Simulation summary

Q: What does r²SCAN give for Sn₃Ge₃Si₅C [#8]?
A: The average volume per atom is 22 Å³/atom.

Task: estimate the r²SCAN result for K2SiP2 [Ibam].
Answer: average volume per atom 27 Å³/atom

Task: estimate the r²SCAN result for ordered LiBa₀.₅Sr₀.₅Sb [#164].
Answer: average volume per atom 30 Å³/atom

Task: estimate the EAM (force field) result for Ta₅W₄Cu [#123].
Answer: average volume per atom 16 Å³/atom

Q: What does r²SCAN give for CaZrNbVO₈ [#119]?
A: The average volume per atom is 13 Å³/atom.

Task: estimate the SevenNet-l3i5 (machine-learned potential) result for ZnCuSn₂O₆ [#146].
Answer: average volume per atom 12 Å³/atom

Task: estimate the r²SCAN result for Ir7NiGe4 [C2/m].
Answer: average volume per atom 14 Å³/atom

Task: estimate the MACE-MPA-0 (machine-learned potential) result for YLuZr₂Co₂Ni₂Al₂ [#25].
Answer: average volume per atom 17 Å³/atom

Q: What does r²SCAN+rVV10 give for PbN3Br [Pnma]?
A: The average volume per atom is 18 Å³/atom.

Task: estimate the r²SCAN+D3(BJ) result for TaW3Se8 [Pmm2].
Answer: average volume per atom 21 Å³/atom

Task: estimate the LDA result for ordered ZrSi₀.₅Ge₀.₅O₄ [#119].
Answer: average volume per atom 11 Å³/atom

Q: What does GGA-PBEsol give for CaRuSn [#129]?
A: The average volume per atom is 23 Å³/atom.

Task: estimate the SevenNet-l3i5 (machine-learned potential) result for Y₃AsS₂ [#71].
Answer: average volume per atom 22 Å³/atom

Q: What does r²SCAN give for Sn₅S₆ [#12]?
A: The average volume per atom is 27 Å³/atom.

Task: estimate the r²SCAN result for Nb2Co3Al [P63/mmc].
Answer: average volume per atom 13 Å³/atom

Task: estimate the HSE06 result for ordered Cd₀.₈Mg₀.₂Se₀.₂Te₀.₈ [#1].
Answer: average volume per atom 34 Å³/atom

Q: What does GGA-PBEsol give for ScPdSi [P-6m2]?
A: The average volume per atom is 16 Å³/atom.

Task: estimate the MACE-MPA-0 (machine-learned potential) result for CaSnZn₂O₄ [#25].
Answer: average volume per atom 17 Å³/atom

Task: estimate the r²SCAN result for ordered In₀.₇₅Al₀.₂₅P₀.₅As₀.₅ [#35].
Answer: average volume per atom 26 Å³/atom

Q: What does GGA-PBEsol give for ordered CdS₀.₅Te₀.₅ [#31]?
A: The average volume per atom is 29 Å³/atom.

Task: estimate the r²SCAN result for AgZn2 [P63/mmc].
Answer: average volume per atom 15 Å³/atom

Q: What does MACE-MPA-0 (machine-learned potential) give for CaCoNi₂Ga₄ [#166]?
A: The average volume per atom is 16 Å³/atom.

Q: What does GGA-PBEsol give for cupric molybdate-III [#2] (remark: not the ground state)?
A: The average volume per atom is 11 Å³/atom.
In the lab, it shows a volume of 11.13 Å³/atom (diffraction).

Q: What does GGA-PBEsol give for ThNiSi [#109]?
A: The average volume per atom is 19 Å³/atom.